First-principles data

Formula, Symmetry, Method, Volume [Å³/atom], expt.
FeCu4BiPbS6, Pmc21, DFT (r2SCAN), 19.3, volume 19.46 Å³/atom (diffraction)
Rh8Pd5Te5, I4/m, DFT (r2SCAN), 16.5, -